Be2SnZn2Te5 (Imm2) by PET-OMat-S+D3(BJ) (machine-learned potential) => cell volume per atom 27.5 Å3/atom
tetragonal CaAlLaAg (P4mm, tetragonal), at the lattice parameters of CaMgLaAg by PBEsol => ħω_p (directional average) 2.590 eV, unscreened plasma energy in the basal plane 2.944 eV, free-carrier plasma energy in the c direction 1.671 eV, orientation-averaged ρλ product 25.78 10⁻¹⁶ Ω m², (ρλ)_ab 19.95 10⁻¹⁶ Ω m², (ρλ)_c 62.10 10⁻¹⁶ Ω m²
tetragonal beryllium monoxide (BeO) (P4₂/mnm, tetragonal), under biaxial strain of +1.2% in the (001) plane by HSE06 => computed minimum direct band gap 8.958 eV; vs experiment: unstrained BeO (P63mc): band gap = 10.5 eV (300 K, average over anisotropy)
rhombohedral CdMg₄S₂Se₃ (R3m, rhombohedral) by PBEsol => frequency of the lowest Γ-point optical mode (negative values denote imaginary frequencies) 31.79 cm⁻¹, relative permittivity εr (electronic contribution, averaged over directions) 4.915, n_avg (long-wavelength limit, mean over directions) 2.217, Δn (ne − no) -0.014
tetragonal Rb₂RuO₂Cl₄ (I4/mmm, tetragonal) by vdW-DF-cx => cell volume per atom 25.2 Å3/atom
AgCd2GaSe4 (Pmn21), on the lattice of AgCd2GaS4 by HISS => computed E_gap 2.35 eV; vs experiment: unstrained AgCd2GaSe4 (Pmn21): band gap = 1.7 eV (293 K, optical absorption edge)
tetragonal magnesium telluride (MgTe) (P4₂/mnm, tetragonal) by PBEsol => cell volume per atom 34.8 Å3/atom; vs experiment: MgTe (P63mc): volume = 33.00 Å³/atom (diffraction)
rhombohedral InGa₂BP₄ (R3m, rhombohedral) by r²SCAN-L (remark: doubtful: it includes the strain energy of another functional's geometry) => ΔEf -0.20 eV/atom
monoclinic Sr₂SnPbSi (Pm, monoclinic), under biaxial strain of +2.4% in the (010) plane by HSE12s => near-Fermi-level density of states (DOS, window half-width ≈ 0.2 eV) 0.389 states/eV per atom, energy difference ΔE with respect to the unstrained lattice 10.40 meV per atom, direction-averaged in-plane stress σip (positive for tension) 2.013 GPa
monoclinic Mg₂CdO₃ (C2/c, monoclinic) by PBEsol => cell volume per atom 10.7 Å3/atom
orthorhombic Cs₄CuAu₂Ag (Pmm2, orthorhombic) by HSE06 => near-Fermi-level density of states (DOS, window half-width ≈ 0.4 eV) 0.205 states/eV per atom, mixing enthalpy with respect to Pmm2 Cs₄Au₃Ag and Pmm2 Cs₄Cu₃Ag -10.12 meV per atom
hexagonal RbKNaP (P6₃mc, hexagonal) by SOGGA11 (remark: doubtful: it relaxed to a cell whose proportions differ from the given one's by over 8%) => ΔEf -0.15 eV/atom
HfVS2Se2 (C2/m) by r²SCAN+rVV10 => lattice parameter a 13.36 Å, b lattice parameter 3.521 Å, lattice constant c 6.124 Å, ρ 5.839 g/cm³, mean NN distance 2.475 Å, angle β between the conventional lattice vectors a and c 116.9 deg
Au2AgAl (P4/mmm) by r2SCAN => ΔEf -0.24 eV/atom
Ba3SrCa4Sb4 (Amm2) by r2SCAN => ΔEf -1.14 eV/atom
monoclinic Ca₃LaCd₄Si₄ (C2/m, monoclinic) by MACE-MPA-0 (machine-learned potential) (remark: doubtful: it relaxed to a cell whose proportions differ from the given one's by over 8%) => Voigt–Reuss–Hill shear modulus 32.45 GPa, polycrystalline Young's modulus (Hill) 80.58 GPa, maximum phonon frequency at Γ (simulation cell) 264.9 cm⁻¹, mixing enthalpy with respect to P63/mmc LaCdSi and P63/mmc CaCdSi -10.44 meV per atom, νH 0.242, polycrystalline longitudinal elastic wave velocity vl 4.428 km/s
triclinic GaAlTeSSe (P1, triclinic) by r2SCAN => ΔEf -0.76 eV/atom
ZnGeP2 (P-4m2), +2% biaxial strain in the (001) plane by PBEsol => frequency of the lowest Γ-point optical mode (negative values denote imaginary frequencies) 90.69 cm⁻¹
tetragonal ZnGa₂SiAs₄ (I4̄2m, tetragonal), under biaxial strain of -1% in the (100) plane by PET-OMAD-S (machine-learned potential) => cell volume per atom 21.8 Å3/atom
orthorhombic Sc₂AlN₃ (Immm, orthorhombic), +1.2% strain applied along the [010] axis by r2SCAN => energy difference ΔE with respect to the unstrained lattice 1.300 meV per atom, uniaxial tensile stress (negative in compression) 3.478 GPa
tetragonal K₂CdSiS₄ (I4̄2m, tetragonal) by r2SCAN => frequency of the lowest Γ-point optical mode (negative values denote imaginary frequencies) 75.03 cm⁻¹
monoclinic CsRbMg₃SiAs₄ (P2, monoclinic) by PBEsol => frequency of the lowest Γ-point optical mode (negative values denote imaginary frequencies) 41.34 cm⁻¹
rhombohedral AlB₄P₅ (R3m, rhombohedral) by PBEsol+D4 => ΔEf -0.30 eV/atom
IrPtSi (F-43m) by vdW-DF3-opt2 => computed E_gap 0.00 eV
MgGa2Se4 (P-42m) by PBEsol => lattice parameter a 5.459 Å, lattice constant c 5.837 Å, ρ 4.579 g/cm³, mean NN distance 2.450 Å
tetragonal SrAgSCl (P4/nmm, tetragonal), +2.4% strain applied along the [001] axis by r2SCAN => lattice parameter a 4.408 Å, lattice constant c 9.582 Å, ρ 4.691 g/cm³, mean NN distance 2.806 Å, minimum first-shell distance around S 2.712 Å, longest S–neighbour distance in the first coordination sphere 2.712 Å
tetragonal FePdPt₂ (P4/mmm, tetragonal), ε = +1.5% along [110], all other strain components zero by PBEsol => magnetization M 1.07 μB per atom
cubic Hf₃ZnN (Pm3̄m, cubic) by PBEsol => near-Fermi-level density of states (DOS, window half-width ≈ 0.2 eV) 0.507 states/eV per atom, ħω_p (directional average) 3.955 eV, orientation-averaged ρλ product 14.57 10⁻¹⁶ Ω m²
Cu3Sb (I4/mmm) by PET-OMat-S (machine-learned potential) => cell volume per atom 14.8 Å3/atom
KRbAl2S4 (Pm) by PET-OMAD-S (machine-learned potential) => ΔEf -1.28 eV/atom
tetragonal LiCa₂BiO (P4/mmm, tetragonal) by HSE06 => cell volume per atom 20.5 Å3/atom
hexagonal Zr₃RhGa₅ (P6̄2m, hexagonal) by PBEsol => bulk modulus 139 GPa